## rhombohedral CoNi₃ (space group R-3m, rhombohedral), biaxially strained by +3% in the (0001) plane
DFT (PBEsol) results
net magnetization: 0.89 Bohr magnetons per atom
experiment: unstrained Co0.25Ni0.75 (alloy, Fm-3m): saturation moment per atom 0.89 μB

## monoclinic SbNbO₄ (space group P2₁/c, monoclinic), input structure in space group P-1
DFT (r2SCAN) results
structural energy difference relative to the P21/c form: 0.00 meV per atom

## orthorhombic SiWO₄ (space group Cmmm, orthorhombic)
DFT (PBEsol) results
formation enthalpy: -2.35 eV/atom

## cubic Li₂IrGa (space group F-43m, cubic)
DFT (PBEsol) results
average volume per atom: 13.1 Å³/atom
experiment: Li2IrGa (Fm-3m): volume 13.77 Å³/atom (diffraction)

## cubic DyCoSi₃ (space group Pm-3m, cubic)
DFT (PBE) results
average volume per atom: 15.4 Å³/atom

## trigonal GaScO₃ (space group P3m1, trigonal)
DFT (PBE) results
conduction-band effective mass: 0.32 mₑ

## orthorhombic Mg₂Cd₂SeTe₃ (space group Fmm2, orthorhombic)
GLLB-SC results
calculated energy gap: 2.55 eV

## monoclinic In₃BP₂As₂ (space group Pm, monoclinic)
DFT (PBEsol) results
density: 5.163 g/cc
average nearest-neighbor distance ⟨dNN⟩: 2.319 Å
cell parameter a: 6.926 Å
unit cell dimension b: 3.991 Å
unit cell dimension c: 7.004 Å
lattice angle β of the conventional cell: 109.6 deg

## In₃GaS₄, 2D form, in-plane εxx = εyy = +1%
DFT (PBEsol) results
remark: doubtful
EA: 4.62 eV

## monoclinic SnGe₇ (space group Cm, monoclinic)
DFT (PBEsol) results
average volume per atom: 24.2 Å³/atom

## rock-salt GeS (space group Fm-3m, cubic)
mBJ results
calculated minimum direct band gap: 0.280 eV
experiment: GeS (Pnma): smallest direct gap 1.59 eV (single crystal, 295 K, photoreflectance)

## rhombohedral TiWCB (space group R3m, rhombohedral)
RPBE results
formation enthalpy: -0.46 eV/atom